First-principles data

LiSb3O8 (111) surface [P21/c, monoclinic] by r²SCAN → surface formation energy 1.4 J/m2
Tl2YSb4O12Cl [P-31c, trigonal] by HSE06 → theoretical smallest direct gap 2.70 eV
NaGdOs3Si3 [P4/nmm, tetragonal] by BEEF-vdW (remark: the magnetic order is undecided) → net magnetic moment μ 0.0 μ_B/atom
AuSc15Ge8Se32 [C2/m, monoclinic] by r2SCAN+rVV10 → mean atomic volume 25 A^3/atom
LaPtIn2 [Cmcm, orthorhombic] by r²SCAN → shear modulus 31 GPa, modulus of elasticity in tension 82 GPa
Pd6In2B [Fm-3m] by r²SCAN → net magnetic moment μ 0.0 μ_B/atom
Nb2S3 [P63/mmc, hexagonal] by r²SCAN → density 5.05 g/cm^3, energy above the lowest-energy combination of other phases 49 meV atom⁻¹, E_coh per atom 5.64 eV per atom, DOS at E_F 0.27 per eV per atom [expt.: Nb2S3 (phase not stated): density 6 g/cm³ (x-ray)]
Ba2AsF [Pbca, orthorhombic] by HSE06+D3 → theoretical energy gap 2.0 eV
Li2Si2O5 [Pbcn] by r²SCAN → mean atomic volume 11 A^3/atom [expt.: volume 11.06 Å³/atom (diffraction)]
CdSiAsP (102) surface [I212121, orthorhombic] by r2SCAN+rVV10 → surface formation energy 0.9 J/m2
orpiment (As2S3) by HSE06 → theoretical smallest direct gap 2.94 eV, theoretical E_g (with SOC) 2.71 eV [expt.: band gap 2.6 eV (monoclinic); As2S3 (phase not stated): smallest direct gap 2.9 eV (single crystal, 10 K, strong direct-transition edge, optical absorption)]
CeCmO4 [I41/amd, tetragonal] by HSE06 → theoretical energy gap 1.4 eV